Computed values

A (010) slab of Ga2S3 (space group Cm) (slab thickness = 5.5 Å) was studied in HSEsol, where its computed smallest direct gap equals 2.266 eV. In experiments on bulk Ga2S3 (Cc), the band gap is 2.8 eV.

A (110) slab of Bi2Ba2S5 (space group C2/m) (slab thickness = 9.7 Å) was studied in vdW-DF-cx, where its computed smallest direct gap equals 1.444 eV.

Within HSE06+D3, an atomically thin sheet of ordered SnSe1.5Te0.5 (space group Pm) (layer number N = 1) is found to have a computed smallest direct gap of 0.723 eV.

An atomically thin sheet of Zr3S5Te (space group P31m) (N = 3 layers) was studied in HSE06+D3, where its computed smallest direct gap equals 1.884 eV.

A (010) slab of B3PAsSb (space group Cm) (slab thickness = 8.5 Å) was studied in DFT (PBEsol), where its computed smallest direct gap equals 0.668 eV.

Within HSE06 hybrid DFT, a (001) slab of RbO3 (space group P21/c) (slab thickness = 11.2 Å) is found to have a computed smallest direct gap of 1.352 eV.

Within HSE06 hybrid DFT, a (100) slab of Al2Ga3InP6 (space group C2) (slab thickness = 5.9 Å) is found to have a computed smallest direct gap of 1.182 eV.

Within GLLB-SC, an atomically thin sheet of ordered GaTe0.5S0.5 (space group C2/m) (layer number N = 1) is found to have a computed smallest direct gap of 2.226 eV.

An atomically thin sheet of AsSeCl (space group C2/m) (N = 3 layers) was studied in HSE06+D3, where its computed smallest direct gap equals 1.830 eV and its hole mass (harmonic mean over directions) equals 0.693 m_e.

Within HSE06 hybrid DFT, Be2MgP2 (space group P-3m1) is found to have a computed smallest direct gap of 3.531 eV.

Within sX-LDA, the (11-20) surface of LiCaGaF6 (space group P312) (7.6 Å film) is found to have a computed smallest direct gap of 7.547 eV.

A (001) slab of Ag2Ba2S2Se (space group C2/m) (slab thickness = 11.9 Å) was studied in r2SCAN meta-GGA, where its computed smallest direct gap equals 1.644 eV.

Within evGW0@r2SCAN, an atomically thin sheet of Ge4SSe2Te (space group Pm) (layer number N = 1) is found to have a computed smallest direct gap of 2.510 eV.

Within HSE03, the (010) surface of HfGeN2O (space group Cc) (6.2 Å film) (remark: doubtful: the cells may differ in a second way, such as a distortion that only some of them made, so their differences needn't come from the stated change) is found to have a computed smallest direct gap of 2.894 eV.

Within TASK, a sheet of ZrSe2 (space group R-3m) (3 layers) is found to have a computed smallest direct gap of 1.835 eV. Experiment gives bulk ZrSe2 (P-3m1) a smallest direct gap of 1.61 eV.

AlTlFr2F6 (space group Fm-3m) was studied in HISS, where its computed smallest direct gap equals 7.323 eV and its hole mass (harmonic mean over directions) equals 3.438 m_e.

A (001) slab of anticotunnite Mg2Si (slab thickness = 4.0 Å) was studied in HSE06 hybrid DFT, where its computed smallest direct gap equals 0.311 eV. When bulk Mg2Si (fluorite, Fm-3m) is measured, the smallest direct gap is 2.1 eV (Γ15 to Γ1 transition, from optical spectra).

A (001) slab of PbCa4Te5 (space group I4/mmm) (slab thickness = 15.8 Å) was studied in HSE06 hybrid DFT, where its computed smallest direct gap equals 1.739 eV.

Within HSE06 hybrid DFT, ordered Cs0.25Rb0.75Au (space group R-3m) is found to have a computed smallest direct gap of 2.031 eV.

Within HSE06 hybrid DFT, a (100) slab of Al2InNP2 (space group Imm2) (slab thickness = 3.8 Å) is found to have a computed smallest direct gap of 3.497 eV.

A (100) slab of ordered CdS0.6Te0.4 (space group Imm2) (slab thickness = 8.6 Å) was studied in HISS, where its computed smallest direct gap equals 2.796 eV.

ordered PbS0.8Se0.2 (space group I4/m) was studied in HSE12, where its computed smallest direct gap equals 1.020 eV.

An atomically thin sheet of MoWSSe3 (space group P21/m) (N = 2 layers) was studied in DFT-LDA, where its computed smallest direct gap equals 1.560 eV.

Within HSEsol+SOC, the (110) surface of TaNO (space group I41md) (9.7 Å film) is found to have a computed smallest direct gap of 3.128 eV. In experiments on bulk TaNO (C2/m), the smallest direct gap is 2.59 eV (powder, optical).

A (11-20) slab of Ba4N2HBr (space group R-3m) (slab thickness = 8.0 Å) was studied in HSE06 hybrid DFT, where its computed smallest direct gap equals 1.617 eV.

Within r2SCAN meta-GGA, a (11-20) slab of ThNa2F6 (space group P-31m) (slab thickness = 5.6 Å) is found to have a computed smallest direct gap of 6.782 eV.

A (010) slab of ZnBeTe2 (space group Pmc21) (slab thickness = 7.1 Å) was studied in HSE06 hybrid DFT, where its computed smallest direct gap equals 2.916 eV.

A (001) slab of CaSe2O5 (space group C2/c) (slab thickness = 13.4 Å) was studied in HISS, where its computed smallest direct gap equals 5.643 eV.

Within HSE06 hybrid DFT, a (010) slab of Al3GaInAs5 (space group Cm) (slab thickness = 6.1 Å) is found to have a computed smallest direct gap of 1.316 eV.

The (11-20) surface of MgPb3S2Se2 (space group R3m) (8.2 Å film) was studied in HISS+SOC, where its computed smallest direct gap equals 2.036 eV.

Within DFT-LDA, a (001) slab of Ag2BaGeS4 (space group I222) (slab thickness = 15.9 Å) is found to have a computed smallest direct gap of 0.879 eV.

Within HSE06 hybrid DFT, the (100) surface of NaBaAgSnSe4 (space group I-4) (3.7 Å film) is found to have a computed smallest direct gap of 2.818 eV.